Simulation summary

BaCaAu2Bi2 (C2/m) / DFT-PBEsol / cell parameter a: 8.348 Å / length of lattice vector b: 4.822 Å / lattice parameter c: 8.467 Å / mass density: 9.640 g cm⁻³ / average distance from each atom to its closest neighbor: 3.003 Å / avg. distance from Au to its 3 NNs: 2.813 Å
MgAs₂O₆ (P-31m, no. 162) / DFT-HSE06 / cell parameter a: 4.758 Å / lattice parameter c: 4.559 Å / mass density: 5.019 g cm⁻³ / average distance from each atom to its closest neighbor: 1.857 Å
TiAuGa (F-43m, no. 216) / DFT-r2SCAN / cell parameter a: 6.051 Å / mass density: 9.432 g cm⁻³ / average distance from each atom to its closest neighbor: 2.620 Å / shortest Ga–X distance (X in the first shell): 2.620 Å / longest Ga bond length in the first coordination shell: 2.620 Å
RbNaLi₂S₂ (P4mm, no. 99) / DFT-PBEsol / cell parameter a: 4.132 Å / lattice parameter c: 7.534 Å / mass density: 2.407 g cm⁻³ / average distance from each atom to its closest neighbor: 2.661 Å
V2SiMoC4 (P3m1), -1.5% biaxial strain in the (0001) plane / DFT-r2SCAN / cell parameter a: 3.098 Å / lattice parameter c: 10.86 Å / mass density: 5.042 g cm⁻³ / average distance from each atom to its closest neighbor: 1.908 Å / shortest V–X distance (X in the first shell): 1.886 Å / longest V bond length in the first coordination shell: 2.030 Å
selenium monosulfide (SeS) (P1, no. 1), biaxially strained by -1.5% in the (010) plane / HSE06+D3 / cell parameter a: 4.533 Å / length of lattice vector b: 4.690 Å / lattice parameter c: 9.096 Å / mass density: 3.229 g cm⁻³ / average distance from each atom to its closest neighbor: 2.141 Å / shortest S–X distance (X in the first shell): 2.029 Å; vs experiment: unstrained SeS (phase not stated): density = 3.056 g/cm³ (273 K)
MgCd2S3 (P-3m1), +4.5% biaxial strain in the (0001) plane / DFT-r2SCAN / cell parameter a: 3.971 Å / lattice parameter c: 9.013 Å / mass density: 4.658 g cm⁻³ / average distance from each atom to its closest neighbor: 2.728 Å / shortest Mg–X distance (X in the first shell): 2.697 Å / longest Mg bond length in the first coordination shell: 2.697 Å
BaSrTe₂ (P4/mmm, no. 123), at 3 GPa / DFT-r2SCAN / cell parameter a: 4.755 Å / lattice parameter c: 6.724 Å / mass density: 5.244 g cm⁻³ / average distance from each atom to its closest neighbor: 3.362 Å / shortest Sr–X distance (X in the first shell): 3.362 Å / longest Sr bond length in the first coordination shell: 3.362 Å
ω-titanium, [0001] axis strained uniaxially by +0.75% / DFT-r2SCAN / cell parameter a: 4.562 Å / lattice parameter c: 2.846 Å / mass density: 4.649 g cm⁻³ / average distance from each atom to its closest neighbor: 2.704 Å / shortest Ti–X distance (X in the first shell): 2.634 Å / longest Ti bond length in the first coordination shell: 2.994 Å; vs experiment: unstrained Ti (P63/mmc): density = 4.5 g/cm³ (wire); unstrained Ti (ω, hexagonal, P6/mmm): a = 4.625, c = 2.813 Å (298 K)
CsNdS₂ (P6₃/mmc, no. 194), at 2 GPa / DFT-PBEsol / cell parameter a: 4.096 Å / lattice parameter c: 15.59 Å / mass density: 5.006 g cm⁻³ / average distance from each atom to its closest neighbor: 2.934 Å / shortest S–X distance (X in the first shell): 2.781 Å / longest S bond length in the first coordination shell: 2.781 Å; vs experiment: CsNdS2 (P63/mmc) at ambient pressure: a = 4.205 Å
lanthanum yttriate (LaYO₃) (P2₁/m, no. 11) / DFT-r2SCAN / cell parameter a: 5.818 Å / length of lattice vector b: 3.965 Å / lattice parameter c: 8.256 Å / mass density: 4.897 g cm⁻³ / average distance from each atom to its closest neighbor: 2.213 Å / conventional unit-cell parameter β: 100.8 deg
ScHf₂Rh₃ (P4/mmm, no. 123) / DFT-r2SCAN / cell parameter a: 3.168 Å / lattice parameter c: 10.19 Å / mass density: 11.54 g cm⁻³ / average distance from each atom to its closest neighbor: 2.794 Å
Cu₂SnSiO₆ (Pmm2, no. 25) / DFT-HSE06 (remark: not the ground state) / cell parameter a: 2.963 Å / lattice parameter c: 5.076 Å / mass density: 4.644 g cm⁻³ / average distance from each atom to its closest neighbor: 1.817 Å / shortest Si–X distance (X in the first shell): 1.623 Å / longest Si bond length in the first coordination shell: 1.682 Å
MgGa2SiN4 (I-42m), +1.5% biaxial strain in the (001) plane / DFT-r2SCAN / cell parameter a: 4.608 Å / lattice parameter c: 8.346 Å / mass density: 4.644 g cm⁻³ / average distance from each atom to its closest neighbor: 1.848 Å / shortest Si–X distance (X in the first shell): 1.754 Å / longest Si bond length in the first coordination shell: 1.754 Å
MgLa₃O (Pm-3m, no. 221) / DFT-r2SCAN / cell parameter a: 5.124 Å / mass density: 5.640 g cm⁻³ / average distance from each atom to its closest neighbor: 2.774 Å
CuInSe2 (I-42m) / DFT-r2SCAN / cell parameter a: 5.809 Å / lattice parameter c: 12.62 Å / mass density: 5.245 g cm⁻³ / average distance from each atom to its closest neighbor: 2.357 Å / avg. distance from In to its 4 NNs: 2.635 Å; vs experiment: CuInSe2 (chalcopyrite, I-42d): density = 5.77 g/cm³